First-principles data

At the PBEsol level, InCuO in Cmme (under 10 GPa) shows a largest In–ligand distance in the first coordination shell of 2.266 Å and a change in cell volume of -18.57 %.
At the PBE level, β-NaFeO2-type zinc germanium nitride (+1.5% [010] uniaxial strain) shows a cell parameter a of 5.484 Å, a b lattice parameter of 6.593 Å, a length of lattice vector c of 5.236 Å, a ρ_calc of 5.826 g/cc, a mean NN distance of 1.926 Å and a shortest Zn–neighbor distance in the first coordination shell of 2.063 Å. Experimentally, ZnGeN2 (Pna21) has a = 5.467, b = 6.446, c = 5.191 Å (powder XRD, on the paper's own axes).